We ran DFT (PBE) on a sheet of 1T-TiSe2 (4 layers) and found that its N(E) within ~0.2 eV of EF is 0.304 states/eV per atom. When the TiVO4 (100) surface (space group Cmmm) (12.9 Å film) is calculated with DFT (PBE), the N(E) within ~0.2 eV of EF is 0.278 states/eV per atom, the spin polarization around the Fermi energy is 99.57 % and the maximum spin magnetic moment on a single atom is 0.937 μ_B. We ran DFT (PBEsol) on the In2GaAs2Sb (010) surface (space group Cm) (6.4 Å film) and found that its theoretical minimum direct energy gap is 0.667 eV. When a (100) film of Fe2Co5 (about 8 Å thick ({310} on the underlying cubic axes), with Ti for the outermost Fe) is calculated with DFT (PBE) (remark: doubtful), the average nearest-neighbor distance ⟨dNN⟩ is 2.398 Å, the vertical height h between the lowest and highest atoms is 6.960 Å and the nearest-neighbour distance from a substitution site to the rest of the slab is 2.474 Å. We ran DFT (PBE) on the A-La2O3 (0001) surface (18.6 Å film) and found that its average nearest-neighbor distance ⟨dNN⟩ is 2.440 Å, its film thickness (nucleus to nucleus) is 16.66 Å and its separation of the closest pair of atoms is 2.357 Å. Measurements on bulk GaP (zinc blende, F-43m) find a band gap of 2.26 eV (indirect). We ran HSE06@PBE on the cubic GaP (110) surface (13.5 Å film) and found that its theoretical bandgap is 1.6 eV. Experimentally, Al (Fm-3m) has a mean surface energy of 1.08 J/m² (at the melting point). When the face-centered cubic Al (110) surface (14.2 Å film) is calculated with vdW-DF-cx, the surface formation energy is 1.3 J m-2. When Sr2HfTiO6 (space group I4/m) is calculated with WC (remark: doubtful: it includes the strain energy of another functional's geometry), the formation enthalpy is -3.3 eV/atom. As measured, bulk YNbO4 (monoclinic fergusonite, C2/c) has a band gap of 4.56 eV (powder, 300 K, diffuse reflectance). When the YNbO4 (001) surface (space group P2/c) (10.5 Å film) is calculated with PBE0@PBE, the theoretical bandgap is 6.3 eV. We ran DFT (PBE) on the (100) surface of GeSiO4 (space group Pmn21) (5.6 Å film) and found that its electron affinity (EA) is 5.2 eV. When S substituting for Br in a sheet of Hf2N2IBr (1 in 4) is calculated with DFT (PBE), the energy of substitution is 1.6 eV. We ran vdW-DF on the ferroelectric LiTaO3 (11-20) surface (space group R3c) (10.4 Å film) and found that its electron affinity (EA) is 3.3 eV. We ran DFT (PBEsol) on the Pb5S4Se (11-20) surface (space group R-3m) (4.2 Å film) and found that its surface formation energy is 0.3 J m-2. We ran DFT (PBEsol) on the Sn2Si3CGe4 (010) surface (space group Cm) (7.8 Å film) (remark: doubtful: it includes the strain energy of another functional's geometry) and found that its surface formation energy is 0.8 J m-2. When the neutral Ru vacancy (next to 8 Al and 2 Co) in Ru2CoCuAl8 (space group P4/mmm) (24-atom cell, from the pure elements) is calculated with DFT (r2SCAN), the E_form is 2.9 eV. We ran MACE-MPA-0 (machine-learned potential) on the neutral Nb vacancy in perovskite-type RbNbO3 (space group Amm2) (30-atom cell, from the pure elements) and found that its E_form is 12.0 eV.